Compound  Symmetry  expt.  Functional  Cell volume per atom [A^3/atom]
GaHgAgSe$_{3}$  C222$_{1}$  -  DFT-r2SCAN  26
Ba2HoRuO6  Fm-3m  volume 14.51 Å³/atom (diffraction)  DFT-r2SCAN  14
V$_{3}$CrO$_{8}$  C2/m  -  r2SCAN+U  10
SnBiRb$_{4}$I$_{3}$  R3m  -  r2SCAN+rVV10  45
BiEuBa$_{2}$O$_{6}$  R$\bar{3}$  -  DFT-HSE06  16
V$_{2}$Sr$_{7}$H$_{2}$O$_{9}$  Immm  -  DFT-r2SCAN  14
NbWO3Br5  P1  -  vdW-DF3-opt2  25
PdMnF$_{6}$  I4/m  -  r2SCAN+U  14
CuAl2O4  Fd-3m  volume 9.33 Å³/atom (diffraction)  DFT-PBE  10
CsNbP$_{2}$O$_{8}$  C2/m  volume 16.70 Å³/atom (diffraction)  DFT-PBE  18
Sn$_{2}$La$_{3}$Na$_{3}$Ge  Pmc2$_{1}$  -  DFT-r2SCAN  29
RuCoLa$_{2}$O$_{6}$  P2$_{1}$/c  -  DFT-r2SCAN  12
orthorhombic NaLa(CO3)2  Pmc2_1  -  PBE0  13
Li$_{2}$BC$_{3}$  Fmmm  -  DFT-PBE  7
SnLi$_{4}$S$_{4}$  I$\bar{4}$2m  -  DFT-r2SCAN  21
TiPa$_{2}$BaN$_{5}$  Immm  -  DFT-r2SCAN  15